| crystal | space group | theory | V/N [Å³/atom] | experimental value |
|---|---|---|---|---|
| Cs5AgSb2 | #166 | r²SCAN+rVV10 | 45 | - |
| MnRh3As4 | Pm | DFT-r2SCAN | 16 | - |
| Ti6Pd5Au | #71 | DFT-r2SCAN | 16 | - |
| KBa3IrO6 | #167 | DFT-r2SCAN | 17 | - |
| Fe4CoGe2 | #166 | DFT-r2SCAN | 12 | - |
| Sc6CoTe2 | #189 | DFT-r2SCAN | 22 | - |
| ErFeC2 | #38 | DFT-r2SCAN | 12 | - |
| NaAuPo | #62 | r²SCAN+rVV10 | 30 | - |
| CsRb2Ag3P2 | R-3m | r²SCAN+rVV10 | 29 | - |
| RbTlGe2F6 | #15 | DFT-r2SCAN | 20 | - |
| In2HfF6 | #164 | r²SCAN+rVV10 | 17 | - |
| YPtAu | #63 | DFT-r2SCAN | 21 | - |
| MgPdAgIn | #216 | DFT-r2SCAN | 18 | - |
| Sc2Au2Al | P4/mbm | DFT-r2SCAN | 19 | - |
| KPbB5O9 | #14 | DFT-r2SCAN | 12 | - |
| Ag2Ga3Sn | #63 | DFT-r2SCAN | 19 | - |
| LaMg4Ni2 | #65 | DFT-r2SCAN | 20 | - |
| perfluoropentacene (C22F14) | P21/c | r²SCAN+rVV10 | 10 | volume = 11.07 Å³/atom (173 K, diffraction) |
| Li2SrSiSe4 | #121 | DFT-r2SCAN | 24 | - |
| Sr3Si2B6O16 | P-1 | DFT-r2SCAN | 11 | - |
| CuTeSe3 | P-1 | r²SCAN+rVV10 | 27 | - |
| LiBe4P3 | #166 | DFT-r2SCAN | 13 | - |
| NiRuRh6 | #123 | DFT-r2SCAN | 13 | - |
| Ba2LaZn | #99 | DFT-r2SCAN | 43 | - |